CeCu5Au (Pnma): theory against experiment

Volume. Calculations give 15.2 Å³/atom with DFT (r2SCAN). Measurements give 15.53 Å³/atom (diffraction).